Simulation summary

When KAg2SbS4 in I-42m is calculated with r2SCAN+rVV10 (remark: with a line 85% as strong at 223 cm⁻¹), the frequency of the most intense infrared-active mode is 379 cm⁻¹.
When CuNbO3F in P-1 is calculated with r2SCAN+U, the frequency of the most intense infrared-active mode is 532 cm⁻¹, the band strength A of the most intense infrared absorption is 1493 km/mol per formula unit, the total IR intensity per unit volume is 81.20 km/mol per Å³, the strength of the most intense infrared absorption line normalised to the summed strength of all lines is 25 % and the ω_max(Γ) without LO-TO splitting is 947 cm⁻¹.
In experiments on CdCr2O4 (Fd-3m), the highest zone-centre phonon is 647 cm⁻¹ (cubic spinel, single crystal, 290 K, Raman scattering). When spinel CdCr2O4 in Fd-3m is calculated with DFT (r2SCAN), the frequency of the most intense infrared-active mode is 452 cm⁻¹, the band strength A of the most intense infrared absorption is 3307 km/mol per formula unit, the total IR intensity per unit volume is 59.16 km/mol per Å³, the strength of the most intense infrared absorption line normalised to the summed strength of all lines is 70 % and the ω_max(Γ) without LO-TO splitting is 691 cm⁻¹.
When orthorhombic TmCoO3 is calculated with r2SCAN+U (remark: with a line 98% as strong at 549 cm⁻¹), the frequency of the most intense infrared-active mode is 603 cm⁻¹.
When åkermanite-type Ba2CoGe2O7 is calculated with r2SCAN+U (remark: with a line 97% as strong at 307 cm⁻¹), the frequency of the most intense infrared-active mode is 686 cm⁻¹.
When CuGaAl4Se8 in P-4 is calculated with DFT (r2SCAN) (remark: with a line 96% as strong at 313 cm⁻¹), the frequency of the most intense infrared-active mode is 336 cm⁻¹.
When Y2O2(CN2) in P-3m1 is calculated with DFT (r2SCAN), the frequency of the most intense infrared-active mode is 2135 cm⁻¹, the band strength A of the most intense infrared absorption is 3475 km/mol per formula unit, the total IR intensity per unit volume is 78.35 km/mol per Å³, the strength of the most intense infrared absorption line normalised to the summed strength of all lines is 46 % and the ω_max(Γ) without LO-TO splitting is 2135 cm⁻¹.
When Li2ThCl6 in P-31m is calculated with DFT (r2SCAN), the frequency of the most intense infrared-active mode is 192 cm⁻¹, the band strength A of the most intense infrared absorption is 1650 km/mol per formula unit, the total IR intensity per unit volume is 12.93 km/mol per Å³, the strength of the most intense infrared absorption line normalised to the summed strength of all lines is 58 % and the ω_max(Γ) without LO-TO splitting is 297 cm⁻¹.
When Mg3MnTe4 in P-4m2 is calculated with r2SCAN+rVV10, the frequency of the most intense infrared-active mode is 241 cm⁻¹, the band strength A of the most intense infrared absorption is 1020 km/mol per formula unit, the total IR intensity per unit volume is 7.04 km/mol per Å³, the strength of the most intense infrared absorption line normalised to the summed strength of all lines is 55 % and the ω_max(Γ) without LO-TO splitting is 291 cm⁻¹.
We ran r2SCAN+rVV10 on Bi3ScO6 in R-3 (remark: with a line 99% as strong at 307 cm⁻¹) and found that its frequency of the most intense infrared-active mode is 140 cm⁻¹.
We ran r2SCAN+U on melilite-type Ba2MnSi2O7 (remark: with a line 94% as strong at 973 cm⁻¹) and found that its frequency of the most intense infrared-active mode is 888 cm⁻¹.
When MgMnF6 in R-3 is calculated with r2SCAN+rVV10, the frequency of the most intense infrared-active mode is 613 cm⁻¹, the band strength A of the most intense infrared absorption is 1224 km/mol per formula unit, the total IR intensity per unit volume is 32.05 km/mol per Å³, the strength of the most intense infrared absorption line normalised to the summed strength of all lines is 42 % and the ω_max(Γ) without LO-TO splitting is 653 cm⁻¹.
We ran r2SCAN+U+rVV10 on Fe2O(BO3) in P21/c (remark: with a line 93% as strong at 1333 cm⁻¹) and found that its frequency of the most intense infrared-active mode is 1161 cm⁻¹.